Calculated properties

Compound, Space group, System, Method, Remark, Result, lab value
NaZnHBr₂, #47, -, PBEsol+D3(BJ), -, hole eff. mass (directional harmonic avg.) 0.762 m0, -
Ca₃Sr, #221, -, GGA-PBEsol, -, E_f 0.01 eV atom⁻¹, -
AuInF₄, #65, -, PET-MAD-S 1.6+D3(BJ) (machine-learned potential), -, lowest optical phonon frequency at Γ (imaginary shown as negative) -63.38 cm-1, -
In₂AsN, #115, -2% biaxial strain in the (001) plane, r²SCAN, -, a-axis lattice constant 3.849 Å; cell length c 5.682 Å; mass density 6.283 g/cm3; nearest-neighbor distance averaged over all atoms 2.321 Å; min. In–1NN distance 2.239 Å; d_max from In to its first coordination shell 2.239 Å, -
MgGeO₃, #148, on the lattice of MgTiO3, rigid-ion Morse (force field), -, second-order elastic constant C44 42.66 GPa; Hill-averaged Poisson ratio 0.279; longitudinal wave velocity of the polycrystalline aggregate 7.042 km s⁻¹; shear sound speed (polycrystalline) 3.901 km s⁻¹; θD from elastic constants 589.6 K, "unstrained MgGeO3 (ilmenite structure, R-3): longitudinal speed of sound = 7.97 km/s (polycrystal), transverse speed of sound = 4.21 km/s (polycrystal)"
Al₃Mo₂, #69, -, EAM (force field), doubtful: it relaxed to a cell whose proportions differ from the given one's by over 8%, lowest optical phonon frequency at Γ (imaginary shown as negative) -38.48 cm-1, -
PbSn₄Se₅, #139, +1.6% biaxial strain in the (001) plane, GGA-PBEsol, -, E_strained − E_unstrained 6.051 meV per atom; average in-plane stress (tensile positive) 2.211 GPa, -
MnFeNi6, P4/mmm, -, r²SCAN, doubtful: it includes the strain energy of another functional's geometry, E_f -0.18 eV atom⁻¹, -
MnI₂, #164, at 6 GPa, LDA, not the ground state, lowest optical phonon frequency at Γ (imaginary shown as negative) 89.25 cm-1, -
BaCaHf2O6, Amm2, -, rSCAN, -, computed lowest direct band-gap energy E_dir 4.634 eV, -
antifluorite Li₂S, #225, -, MACE-MPA-0 (machine-learned potential), -, cell volume per atom 15.7 Å3/atom, volume = 15.62 Å³/atom (diffraction)
CaCoNiAs₂, #119, -, LDA, -, computed band gap 0.00 eV, -
CoSi, #216, -, GGA-PBEsol, -, cell volume per atom 15.9 Å3/atom, -
Ru5Cu3, Im-3m, -, SevenNet-l3i5 (machine-learned potential), -, E_f 0.40 eV atom⁻¹, -
YNbPtZn, #6, -, GGA-PBE, -, a-axis lattice constant 3.413 Å; unit cell dimension b 4.457 Å; cell length c 5.247 Å; mass density 9.394 g/cm3; nearest-neighbor distance averaged over all atoms 2.699 Å; angle β between the conventional lattice vectors a and c 101.6 °, -
Ga₄PAs₂Sb, #1, -, PET-OMat-S (machine-learned potential), -, cell volume per atom 24.5 Å3/atom, -
normal spinel MnGa₂O₄, -, +3% uniaxial strain along [110], LAK, -, maximum local spin moment 4.457 Bohr magnetons, "unstrained MnGa2O4 (cubic, Fd-3m): ordered moment = 3.6 μB (for Mn, 4.2 K)"
AgBiO₂, #99, -, GGA-PBEsol, doubtful: the cell is unstable against strain in DFT, second-order elastic constant C11 68.55 GPa; second-order elastic constant C12 148.8 GPa; second-order elastic constant C13 42.86 GPa; second-order elastic constant C33 54.77 GPa; second-order elastic constant C44 11.10 GPa, -
Fe2Pt3Pd3, P4mm, on the lattice of Fe2Pt3Ni3, GGA-PBEsol, -, electronic density of states near the Fermi level (within about 0.2 eV) 1.061 states/eV per atom; spin polarisation near the Fermi level -47.53 %; maximum local spin moment 2.990 Bohr magnetons, -
SiGe, Pmma, "+3% biaxial strain in the (010) plane, other dimensions held", GFN1-xTB (tight binding), -, computed band gap 0.00 eV, "Si0.5Ge0.5 (alloy, amorphous): optical gap = 1.43 eV (film, hydrogenated a-Si,Ge:H, about 50 at.% Ge, magnetron sputtered, Tauc plot)"
HfZr2SiO8, I-4, -, MACE-MPA-0+D3(BJ) (machine-learned potential), -, second-order elastic constant C44 4.93 GPa; Hill-averaged Poisson ratio 0.429, -
AuCuSn2, P-3m1, +1.6% biaxial strain in the (0001) plane, GGA-PBE, -, electronic density of states near the Fermi level (within about 0.2 eV) 0.348 states/eV per atom; average electron speed at the Fermi level 10.89 10⁵ m/s; E_strained − E_unstrained 4.352 meV per atom; average in-plane stress (tensile positive) 2.070 GPa, -
InAlN₂, #115, -, GGA-PBE, -, mass density 5.375 g/cm3; nearest-neighbor distance averaged over all atoms 1.991 Å; a-axis lattice constant 3.321 Å; cell length c 4.755 Å; closest interatomic contact involving indium 2.163 Å, -
SnSi5C6, P3m1, +2% uniaxial strain along [0001], HSE06@PBE, -, computed lowest direct band-gap energy E_dir 3.113 eV, -
Cs2LiOs2O6, R-3, -, LDA, -, electronic density of states near the Fermi level (within about 0.4 eV) 0.658 states/eV per atom; spin polarisation near the Fermi level 3.17 %; maximum local spin moment 0.132 Bohr magnetons, -
TiVCo₂Si₂, #26, -, vdW-DF-cx, doubtful: it includes the strain energy of another functional's geometry, E_f -0.74 eV atom⁻¹, -
rock-salt CsI, -, -, PBE+D3(BJ), without LO-TO splitting, highest Γ-point phonon frequency 63 cm-1, CsI (Pm-3m): highest zone-centre phonon = 63.71 cm⁻¹ (measured phonon dispersion)
CsLi₆BiO₆, #166, -, PBE0@PBE, -, computed lowest direct band-gap energy E_dir 3.700 eV, -
WMo₃S₈, #25, "+1.5% biaxial strain in the (010) plane, other dimensions held", r2SCAN+D3(BJ), -, electron band mass 0.60 m0, -
MgMnOS, #8, -, CHGNet 0.3.0 (machine-learned potential), -, isotropic shear modulus μ (Hill approximation) 33.01 GPa; polycrystalline Young's modulus (Hill) 88.02 GPa; Hill-averaged Poisson ratio 0.333; longitudinal wave velocity of the polycrystalline aggregate 5.978 km s⁻¹; shear sound speed (polycrystalline) 2.991 km s⁻¹; θD from elastic constants 411.4 K, -
Ba5Ge3H, I4/mcm, -, GGA-PBE, -, cell volume per atom 33.8 Å3/atom, -
MnFe₂Co₈Ni, #35, -3.6% biaxial strain in the (001) plane, GGA-PBE, -, cell volume per atom 10.8 Å3/atom, -